Simulation summary

[MACE-MPA-0 (machine-learned potential)] NaTl3 (Pm-3m): longitudinal sound velocity vl (polycrystalline) = 1.769 km/s, transverse elastic wave velocity in the polycrystal = 0.769 km/s, Debye temperature from elastic constants = 83.70 K
[PW91] ordered In0.5Al0.5N (P-4m2): orientationally averaged effective hole mass (harmonic average) = 0.355 m0
[GGA-PBEsol] Ti2NbN3 (C2/m), -3% biaxial strain in the (001) plane: maximum first-shell Ti–neighbour separation r_max = 2.123 Å, εzz (z normal to the (001) plane) = 2.764 %
[PBE+D3(BJ)] AuSbPBr (P3m1): density of electronic states g(E) within roughly 0.2 eV on either side of the Fermi level = 0.382 states/eV per atom
[PW91] ordered K0.5Li0.5HTe (Pm): computed bandgap = 2.29 eV
[GGA-PBEsol] AlSc2Ga3N6 (P3m1): electron effective mass m* = 0.42 m0
[GGA-PBE] bismuth-IV (Cmce), +5.4% shear strain between [010] and [100]: energy difference ΔE with respect to the unstrained lattice = 4.566 meV per atom, tangential stress = 0.761 GPa
[DFT-LDA] Ca2SbTaO6 (I4/m): electron effective mass m* = 0.57 m0
[GGA-PBE] Fe2PtPd (I4/mmm): c-axis unscreened plasma energy = 5.744 eV, orientationally averaged ρλ figure of merit = 8.508 10⁻¹⁶ Ω m², ρλ figure of merit for basal-plane transport = 7.631 10⁻¹⁶ Ω m², c-axis resistivity–mean free path product = 11.04 10⁻¹⁶ Ω m²
[GGA-PBE] 6H-silicon carbide, started as P63mc (remark: doubtful: it includes the strain energy of another functional's geometry): E − E(R3m) = -644.1 meV per atom
[LDA+SOC] 2H-WSe2 (P63/mmc): lowest zone-centre optic mode frequency (negative when imaginary) = 24.77 1/cm
[MACE-MPA-0 (machine-learned potential)] CaTiCd4Sb4 (P2/m) (remark: without LO-TO splitting): maximum zone-center phonon frequency (no LO-TO splitting) = 151 1/cm
[PET-MAD-S 1.6 (machine-learned potential)] Hf3NbTi2C6 (C2/m): bulk modulus K = 233 GPa
[GGA-PBEsol] TaSi5C5Sn (P3m1): density of electronic states g(E) within roughly 0.4 eV on either side of the Fermi level = 0.274 states/eV per atom
[GGA-PBEsol] 2H-aluminum nitride, -1% uniaxial strain along [0001] (remark: without LO-TO splitting): maximum zone-center phonon frequency (no LO-TO splitting) = 722 1/cm [expt.: AlN (F-43m): highest zone-centre phonon 646 cm⁻¹ (film, infrared spectroscopic ellipsometry)]
[GGA-PBE] CuNbO3 (R-3c), -1% biaxial strain in the (0001) plane: lattice parameter a = 5.158 Å, unit-cell parameter c = 14.56 Å, mass per unit volume = 6.073 g cm⁻³, nearest-neighbor distance averaged over all atoms = 1.980 Å, shortest center-to-vertex distance in the O coordination polyhedron = 1.972 Å, maximum first-shell O–neighbour separation r_max = 2.014 Å